First-principles data

Br₁₂Cl₁₂Cs₇KMn₄Tl₄ (space group Cm, No. 8); r²SCAN+rVV10; volume: 32 Å³/atom
La4BiSbO10 (space group P21), no spin; r²SCAN+rVV10; volume: 15 Å³/atom
bismuth telluride (Bi₂Te₃) (space group Immm, No. 71); r²SCAN+rVV10; volume: 36 Å³/atom; vs experiment: Bi2Te3 (R-3m): volume = 33.95 Å³/atom (diffraction)
AlBaO₄Rh (space group P2₁/m, No. 11); r²SCAN; volume: 13 Å³/atom
CSn₂ (space group Cmcm, No. 63); r²SCAN; volume: 24 Å³/atom
BaSrLuBiO6 (space group Pc); r²SCANh; volume: 15 Å³/atom
GaN₃Sc₂ (space group Pnma, No. 62); r²SCAN; volume: 14 Å³/atom
Ba₂MoN₂ (space group Pnma, No. 62); r²SCAN; volume: 22 Å³/atom
SbSeTe (space group C2/m, No. 12); vdW-DF3-opt2; volume: 30 Å³/atom
Mn5SiO12 (space group Cmmm); r²SCAN; volume: 9 Å³/atom
AlNi₂Sc (space group Fm3̄m, No. 225); r²SCAN; volume: 14 Å³/atom
AlFe₂MoO₆ (space group R3, No. 146); HSE06; volume: 10 Å³/atom
CaCu (space group P6₃/mmc, No. 194), treated as non-magnetic; r²SCAN; volume: 27 Å³/atom
MnP2 (space group Pnnm); r²SCAN; volume: 14 Å³/atom
AlInO₅Sn (space group P1̄, No. 2); r²SCAN+rVV10; volume: 12 Å³/atom
ordered Sn₀.₂₅Ge₀.₂₅Si₀.₅ (space group R32, No. 155); r²SCAN; volume: 25 Å³/atom